First-principles data

Crystal	Symmetry	System	Functional	Remark	Result	measured
Y6TeO12	R-3	-	r2SCAN	-	ΔH_f -3.4 eV atom⁻¹	-
Cu1 Ir1 Mg4	I422, No. 97	-	vdW-DF-cx	-	mean density of states in a window of roughly ±0.4 eV centred on E_F 0.285 states/eV per atom	-
Cd1 Cu3 S6 Zn2	P3m1, No. 156	-	MACE-MPA-0 (machine-learned potential)	-	elastic constant C44 15.95 GPa; ν_H 0.354; longitudinal sound velocity v_l (polycrystalline) 4.689 km/s; transverse sound velocity v_t of the polycrystalline aggregate 2.229 km/s; Debye temperature from elastic constants 274.8 K	-
Al1 N4 Y3	R3m, No. 160	-	PBEsol	-	low-frequency dielectric constant 13	-
Ga1 Rb1 Te2	I4/mcm, No. 140	-	HSE06	without LO-TO splitting	highest optical phonon frequency at Γ 229 cm-1	-
Cl3 Mo1	R-3c, No. 167	-	mBEEF	not the ground state	cell volume per atom 23 Å^3/atom	Cl3 Mo1 (C2/c): volume 22.32 Å³/atom (diffraction)
Sr2PtAgN	P4/mmm	-	PBEsol	-	mean density of states in a window of roughly ±0.2 eV centred on E_F 0.372 states/eV per atom; Voigt–Reuss–Hill shear modulus 36.31 GPa; isotropic Young's modulus in the Voigt–Reuss–Hill (VRH) scheme 93.07 GPa; elastic constant C11 109.5 GPa; elastic constant C12 20.31 GPa; elastic constant C13 42.84 GPa	-
La3 Sn2 Zn1	P4/mmm, No. 123	-	LDA	-	mean density of states in a window of roughly ±0.2 eV centred on E_F 0.882 states/eV per atom	-
Tl3OI	Pm-3m	-	r2SCAN	-	cell volume per atom 30 Å^3/atom	-
Ca2CdTe2S	Immm	-	BEEF-vdW	-	transverse sound velocity v_t of the polycrystalline aggregate 2.227 km/s; Debye temperature from elastic constants 238.6 K	-
C4 Si3 Ti1	P-4m2, No. 115	-	HSE06	-	calculated band-gap energy 1.9 eV	-
Ge6 S1 Se3 Te2	Pmm2, No. 25	-	MS2	doubtful: the gap is so narrow that the bands may be crossed or inverted	calculated band-gap energy 0.0 eV	-
Ir1 Li1 Se2	R-3m, No. 166	ε_biax = +3% in the (11-20) plane	r2SCAN	-	unit-cell parameter c 18.75 Å; mass per unit volume 7.625 g/cm³; average nearest-neighbour interatomic distance 2.601 Å; minimum distance from Li to its nearest neighbors 2.840 Å; maximum distance from Li to its first-shell neighbors 2.933 Å; out-of-plane strain normal to (11-20) -1.673 %	-
TiSi2C3	I-4m2	-	r2SCAN	-	reciprocal of the direction-averaged inverse hole effective mass 0.699 m0	-
Mg1 O4 Pb3	P-43m, No. 215	-	HSE06	doubtful: the cell is unstable against strain in DFT	elastic constant C11 91.98 GPa; elastic constant C12 72.07 GPa; elastic constant C44 -72.22 GPa	-
Zr2Ti2Se7S	Cm	-	r²SCAN+rVV10	doubtful: the cell and its end members may not have kept one structure	energy relative to the composition-weighted average of ZrTiS4 and ZrTiSe4 in their P2/m forms 2.265 meV atom⁻¹	-
Al3 As2 Ga1 P2	P3m1, No. 156	-	PBEsol	-	cell volume per atom 22 Å^3/atom	-
Co3 Cr2 Mo1 Pt3 Ta3	P-1, No. 2	-	PBEsol+DMFT	-	maximum long-time d-shell magnetic moment in the paramagnetic phase 1.181 Bohr magnetons; maximum instantaneous local moment of a d shell 2.318 Bohr magnetons; m*/m_band 1.819	-
Be2 Cd2 S1 Se3	P3m1, No. 156	-	PBEsol	doubtful	low-frequency dielectric constant 9	-
As1 Ga2 In1 P2	I-4m2, No. 119	at 0.5 GPa	HSE06	-	calculated band-gap energy 1.6 eV	-
Cs4 Pb1 Sb4 Sn3	P3m1, No. 156	ε_biax = -2.4% in the (10-10) plane	HSE06	-	unit-cell parameter c 6.893 Å; mass per unit volume 5.369 g/cm³; average nearest-neighbour interatomic distance 3.194 Å; minimum distance from Pb to its nearest neighbors 2.984 Å; maximum distance from Pb to its first-shell neighbors 3.028 Å; out-of-plane strain normal to (10-10) 1.928 %	-
SrZn2AlSi	C2	-	HSE06	-	mean density of states in a window of roughly ±0.4 eV centred on E_F 0.192 states/eV per atom	-
Br2 Cl2 K1 Rb1 Tl2	P2/m, No. 10	-	r²SCAN+SOC	-	cell volume per atom 36 Å^3/atom	-
Mg3Y3Zn2Al	P-62m	-	PBEsol	-	cell volume per atom 22 Å^3/atom	-
As1 B1 In2 N2	P3m1, No. 156	-	PET-OMat-S (machine-learned potential)	-	lowest optical phonon frequency at Γ (imaginary shown as negative) -258.2 cm-1	-
Ag1 Na1 Rb2 S4 Ti1	C222, No. 21	-	DD-r²SCANH	-	calculated direct gap E_g,dir 3.867 eV	-
Na2Mg2Si2O7	P-31m	-	MACE-MPA-0 (machine-learned potential)	-	cell volume per atom 11 Å^3/atom	-
C1 O1	Pnma, No. 62	-	SevenNet-l3i5+D3(BJ) (machine-learned potential)	doubtful: it relaxed to a cell whose proportions differ from the given one's by over 8%	lowest optical phonon frequency at Γ (imaginary shown as negative) 68.96 cm-1	-
Al1 Co1 Mn2	F-43m, No. 216	+3% [110]/[001] shear strain	r2SCAN	doubtful: the run may have ended in a false, metastable or unconverged electronic or spin state	largest single-site spin moment (m_max) 3.657 Bohr magnetons	-
Ce2O2Te	P-3m1	-	SevenNet-l3i5 (machine-learned potential)	-	cell volume per atom 21 Å^3/atom	Ce2O2Te (I4/mmm): volume 21.38 Å³/atom (diffraction)
Ba1 Ge1 Pt1 Sr1	R3m, No. 160	-	OFR2	-	mean density of states in a window of roughly ±0.2 eV centred on E_F 0.668 states/eV per atom; average band velocity magnitude at E_F 2.943 10⁵ m/s	-
W1 Zr4	P-1, No. 2	-	LDA	-	mean density of states in a window of roughly ±0.4 eV centred on E_F 1.265 states/eV per atom	-